DFT results

GeTiO3 (Amm2), under 16 GPa / GGA-PBE / volume 11.1 A^3/atom
ordered Ta0.5Nb0.5N (Pmmn) / r2SCAN+rVV10 / volume 10.7 A^3/atom
ScGaN2 (P3m1), +3% biaxial strain in the (11-20) plane / GGA-PBEsol / a 3.416 Å / lattice parameter c 5.392 Å / mass density 4.472 g/cm^3 / mean nearest-neighbour distance 2.002 Å / shortest Ga nearest-neighbour distance 1.969 Å / distance from gallium to the furthest atom in its first coordination sphere 2.066 Å
ScCu2InO4 (P-3m1) / GGA-PBEsol / lowest q = 0 optical phonon frequency ν_opt (minus sign if imaginary) 44.58 cm-1
FeTeSe (Pmn2_1) / PET-OMat-S (machine-learned potential) / Hill shear modulus 74.44 GPa / modulus of elasticity (Hill average) 183.6 GPa
MoO2, sheet, +1% biaxial strain in its plane / GGA-PBEsol / strain energy 4.680 meV atom⁻¹ / mean in-plane stress (σxx + σyy)/2 (negative in compression) 3.253 N/m
NiAs-type BaO (P6_3/mmc) / PBE+D3(BJ) / formation energy from the elements -2.57 eV/atom [expt.: BaO (cubic, Fm-3m): formation enthalpy -548.1 kJ/mol (298 K)]
B2AlN3 (P3m1) / HSE / calculated bandgap energy 4.43 eV
AgCu7O4 (C2/m), (001)-plane biaxial strain: +1.5% / GGA-PBEsol / volume 13.2 A^3/atom
tetradymite-type Sb2SeTe2, (0001)-plane biaxial strain: +2.25% / rev-vdW-DF2 / volume 32.5 A^3/atom [expt.: unstrained Sb2SeTe2 (R-3m): volume 30.32 Å³/atom (302 K, diffraction)]
ordered Sc0.5In0.25Al0.25N (Pmmm), under 5 GPa / GGA-PBEsol (remark: without LO-TO splitting) / highest optical phonon frequency at Γ 669 cm-1
ordered Ge0.5Si4.5C2 (Cm), (100)-plane biaxial strain: +0.5% / GGA-PBEsol / near-Fermi-level density of states (DOS, window half-width ≈ 0.4 eV) 0.141 states/eV per atom / strain energy 0.607 meV atom⁻¹ / average in-plane stress (tensile positive) 1.396 GPa
rock-salt CaS (Fm-3m), +2% [001] uniaxial strain, lateral dimensions fixed / revPBE / calculated bandgap energy 2.57 eV [expt.: unstrained CaS (Fm-3m): band gap 4.5 eV]
austenitic Ni2MnGa / GGA-PBEsol / near-Fermi-level density of states (DOS, window half-width ≈ 0.2 eV) 0.671 states/eV per atom / ⟨vF⟩ 4.177 10⁵ m/s / spin polarization near the Fermi level -30.72 % / Hill shear modulus 46.39 GPa / modulus of elasticity (Hill average) 128.2 GPa / stiffness matrix element C11 190.2 GPa [expt.: C11 152 GPa (L2_1)]
ordered ZrS0.5Se0.5Te (P3m1), +2% strain applied along the [1-100] axis / PBE+D3(BJ) / a 3.787 Å / lattice parameter c 12.88 Å / mass density 5.771 g/cm^3 / mean nearest-neighbour distance 2.723 Å / shortest S nearest-neighbour distance 2.554 Å / distance from sulfur to the furthest atom in its first coordination sphere 2.562 Å
ordered W0.875Mo0.125 (P-4m2), -2% strain applied along the [110] axis / r²SCAN (remark: doubtful) / near-Fermi-level density of states (DOS, window half-width ≈ 0.2 eV) 0.355 states/eV per atom
Si2GeN4 (P2_1/m), +1% strain applied along the [100] axis / LDA / calculated direct gap Eg,dir 3.913 eV
ordered AlP0.5Sb0.5 (P3m1), -1.5% strain applied along the [11-20] axis / r²SCAN / harmonic mean of the directional hole effective masses 0.282 m0 / strain energy 1.888 meV atom⁻¹ / stress along the uniaxial loading direction (positive for tension) -1.646 GPa
Al2PBi (R-3m) / r²SCAN / N(EF) 0.382 states/eV per atom / ⟨vF⟩ 9.897 10⁵ m/s
Pt2S3Se (P3m1) / HSE06@PBE / calculated bandgap energy 0.96 eV
ordered Mg0.5Zn0.5SiO3 (Cm), (100)-plane biaxial strain: +0.5% / GGA-PBEsol / a 12.65 Å / b-axis lattice constant 2.913 Å / lattice parameter c 5.636 Å / mass density 3.930 g/cm^3 / mean nearest-neighbour distance 1.709 Å / shortest Mg nearest-neighbour distance 1.986 Å
ordered TiSi0.5Ge0.5 (C2/m), (001)-plane biaxial strain: +2.4% / r²SCAN (remark: without LO-TO splitting) / highest optical phonon frequency at Γ 370 cm-1
HgNiCl4, isolated sheet / r2SCAN+rVV10 / net magnetization 0.33 Bohr magnetons per atom
ordered W0.5Mo0.5Se2 (P-6m2), (0001)-plane biaxial strain: +1.2% / PBE0@PBE / calculated direct gap Eg,dir 2.510 eV [expt.: unstrained W0.5Mo0.5Se2 (alloy, P63/mmc): smallest direct gap 1.6 eV (80 K, reflectance)]
ScAlN2 (P3m1), on the lattice of InAlN2 / GGA-PBEsol / one-third of the trace of the high-frequency dielectric tensor 6.001 / orientationally averaged refractive index in the long-wavelength limit 2.450 / birefringence (ne − no) -0.018
CaCoO2 (P4/mmm) / HSE / net magnetization 0.67 Bohr magnetons per atom
NaBiSSe (I4_1md), (110)-plane biaxial strain: -1% / GGA-PBEsol (remark: doubtful: the k-points may have missed a band edge, or a crossing of bands) / calculated bandgap energy 0.62 eV
MnFe2Co (P2/m), (001)-plane biaxial strain: -1% / r²SCAN / near-Fermi-level density of states (DOS, window half-width ≈ 0.2 eV) 0.592 states/eV per atom / ⟨vF⟩ 3.481 10⁵ m/s / spin polarization near the Fermi level -36.07 % / maximum site-projected spin moment 3.178 μ_B
Li2ZnTiH8 (P-1), -1.5% strain applied along the [001] axis / GGA-PBEsol / calculated bandgap energy 1.17 eV
KLiSe (P4/nmm), +1.6% uniaxial strain along [100] / GGA-PBEsol / volume 24.0 A^3/atom [expt.: unstrained KLiSe (P4/nmm): volume 24.62 Å³/atom (diffraction)]
bcc Sb / LDA / near-Fermi-level density of states (DOS, window half-width ≈ 0.2 eV) 0.605 states/eV per atom / ⟨vF⟩ 14.63 10⁵ m/s / structural energy difference relative to the R-3m form 244.3 meV atom⁻¹
Se (Pmma), +2.4% (100) biaxial strain, out-of-plane dimension fixed / LDA (remark: doubtful) / ⟨vF⟩ 11.28 10⁵ m/s